Computed values

r2SCAN-L gives the cadmium germanide CdGe2 (space group R-3m) a volume of 22.8 Å3/atom.
MACE-MPA-0 (machine-learned potential) predicts that Ga4SiC4 (space group P63mc) (+1.5% isotropic strain within the (0001) plane) has a volume of 12.2 Å3/atom.
EAM (force field) gives NiCu3Al (space group I4mm) (at 7.5 GPa) (remark: doubtful: it relaxed to a cell whose proportions differ from the given one's by over 8%) a volume of 12.0 Å3/atom.
PET-OMAD-S (machine-learned potential) predicts that cubic antiperovskite Ca3GeO (space group Pm-3m) has a volume of 20.4 Å3/atom. Measurements on Ca3GeO (Pm-3m) find a volume of 21.14 Å³/atom (diffraction).
SevenNet-l3i5+D3(BJ) (machine-learned potential) gives the tin selenide SnSe2 (space group R-3m) a volume of 26.6 Å3/atom. Experimentally, SnSe2 (P-3m1) has a volume of 25.73 Å³/atom (diffraction).
PET-OMat-S (machine-learned potential) gives the hafnium titanium silicide HfTi2Si3 (space group C2) a volume of 15.8 Å3/atom.
HSE predicts that the nickel aluminum phosphide Ni12AlP3 (space group P4/mmm) (12 GPa) has a volume of 9.9 Å3/atom.
GGA-PBEsol predicts that the hafnium niobium oxide Hf3NbO8 (space group Cmmm) has a volume of 10.4 Å3/atom.
GGA-PBEsol predicts that the potassium sodium manganese chloride KNaMnCl6 (space group P312) has a volume of 27.9 Å3/atom.
PBE0-1/3 predicts that Ag2HgSiSTe3 (space group Cm) has a volume of 29.5 Å3/atom.
r²SCAN predicts that the strontium copper manganese germanide SrCuMnGe2 (space group I-4m2) (+3% uniaxial strain parallel to [001]) has a volume of 19.7 Å3/atom.
EAM (force field) gives intermetallic Ti2WCu6 (space group P6/mmm) (4.5 GPa) a volume of 13.4 Å3/atom.
GGA-PBEsol predicts that Li4SiGeS6 (space group P1) has a volume of 19.5 Å3/atom.
PET-OMat-S (machine-learned potential) predicts that Mg2CdZnS4 (space group P1) has a volume of 23.1 Å3/atom.
PET-OMat-S (machine-learned potential) predicts that intermetallic CoPtPdCu (space group F-43m) has a volume of 13.7 Å3/atom.
r²SCAN gives Au5Ga3 (space group P4/mmm) a volume of 17.3 Å3/atom.
GGA-PBEsol gives intermetallic CsCd4Bi3 (space group P4/mmm) (-1.2% uniaxial strain parallel to [110]) a volume of 32.5 Å3/atom.
r2SCAN+D3(BJ) predicts that CO2-III (space group Cmce) (remark: doubtful: two programs disagree under rVV10) has a volume of 13.9 Å3/atom. Experimentally, CO2 (Pa-3) has a volume of 14.82 Å³/atom (150 K, diffraction).
MACE-MPA-0 (machine-learned potential) gives TiPtGa (space group P63/mmc) a volume of 15.3 Å3/atom.
GGA-PBEsol gives the silver cadmium mercury bromide Ag4CdHgBr8 (space group Amm2) a volume of 30.7 Å3/atom.
GGA-PBEsol predicts that AuCu3-type YSn3 has a volume of 25.1 Å3/atom.
PET-OMat-S (machine-learned potential) predicts that CrP (space group Cmcm) has a volume of 11.9 Å3/atom. Measurements on CrP (Pnma) find a volume of 12.47 Å³/atom (diffraction).
Stillinger-Weber (force field) gives Hg2Zn3Se2STe2 (space group P1) (P1 order with 59% unlike pairs) a volume of 26.3 Å3/atom.
OFR2 predicts that famatinite-type Cu3SbSe4 (+1% uniaxial strain parallel to [001]) has a volume of 22.3 Å3/atom. In experiments on unstrained Cu3SbSe4 (I-42m), the volume is 22.59 Å³/atom (diffraction).